Simulation summary

mu-Nb6Co7, -1% [0001] uniaxial strain
functional: PET-OMat-S (machine-learned potential)
mean atomic volume: 13.7 A^3/atom

C8H6O4 in P-1
functional: rVV10
mean atomic volume: 9.3 A^3/atom
lab value: volume 9.85 Å³/atom (298 K, diffraction)